According to PET-MAD-S 1.6 (machine-learned potential), Sb₂SO₆ (C2/c) ((010) biaxial strain, ε = -1.5%) has a volume per atom of 14.0 Å³/atom.
At the PET-OMat-S (machine-learned potential) level, Ca₂PdIn (Cmmm) (remark: doubtful: it relaxed to a cell whose proportions differ from the given one's by over 8%) shows a volume per atom of 25.3 Å³/atom.
According to PBEsol, HfTiMoNi (P4mm) has a volume per atom of 15.4 Å³/atom.
According to CHGNet 0.3.0 (machine-learned potential), Sc₂HfTaO (P4/mmm) has a volume per atom of 17.9 Å³/atom.
At the HSE06 level, ordered CuIn₀.₅Al₀.₅SSe (P1) shows a volume per atom of 21.7 Å³/atom.
According to r2SCAN, Ba₂PbF₆ (Immm) ((010) biaxial strain, ε = -0.8%) has a volume per atom of 18.8 Å³/atom.
According to PET-OMAD-S+D3(BJ) (machine-learned potential), Al4Se5S (P1) has a volume per atom of 22.6 Å³/atom.
According to HSE06, Ru₃NiSi₂ (P4̄m2) has a volume per atom of 13.8 Å³/atom.
At the r2SCAN level, ordered Mg₀.₇₅Zn₀.₂₅O (P3m1) ((0001) biaxial strain, ε = +0.75%) shows a volume per atom of 11.9 Å³/atom.
According to r2SCAN+D3(BJ)-ATM+SOC, SrCaMgPSb (Cmc21) has a volume per atom of 28.2 Å³/atom.
At the TM level, Au₃In₂Sn (R32) (remark: doubtful: it relaxed to a cell whose proportions differ from the given one's by over 8%) shows a volume per atom of 21.6 Å³/atom.
According to PBEsol, ordered ZnGeP₁.₅Sb₀.₅ (C2) has a volume per atom of 21.5 Å³/atom.
At the PBEsol level, KNa₂VO₈ (I4̄2m) shows a volume per atom of 12.7 Å³/atom.
At the r2SCAN level, ordered Sr₀.₅Ca₁.₅Ag₃In (R3m) shows a volume per atom of 23.5 Å³/atom.
At the HSE06 level, AgCuSn (P6̄m2) shows a volume per atom of 18.6 Å³/atom.
According to r2SCAN, ordered Hg₀.₅Zn₀.₅PbBi₂ (I4̄) has a volume per atom of 38.0 Å³/atom.
At the r2SCAN level, wurtzite InAs (P63mc) (-1.5% biaxial strain in the (0001) plane) shows a volume per atom of 27.9 Å³/atom. When unstrained InAs (F-43m) is measured, the volume is 27.79 Å³/atom (diffraction).
According to HSE06, ordered TaMoGe₀.₅Si₀.₅ (P4mm) has a volume per atom of 15.8 Å³/atom.
According to rev-vdW-DF2, ordered Ga₀.₂₅Al₀.₇₅P₀.₅Sb₀.₅ (P4̄m2) (+2% uniaxial strain parallel to [001]) has a volume per atom of 25.2 Å³/atom.
According to PBEsol, Nb₄GaSi (I422) has a volume per atom of 16.3 Å³/atom.
At the PBEsol level, HgAlTeBr (P3m1) shows a volume per atom of 33.3 Å³/atom.
According to HSE06, RbPbSbBr₂Cl₄ (C2) has a volume per atom of 38.3 Å³/atom.
According to r2SCAN, Ba₂Ir (P6₃mc) has a volume per atom of 44.1 Å³/atom.
According to PBEsol, ordered Al₂Se₁.₅S₀.₅Te (C2) (remark: doubtful: this method may have relaxed the cell to another structure than the given one) has a volume per atom of 23.3 Å³/atom.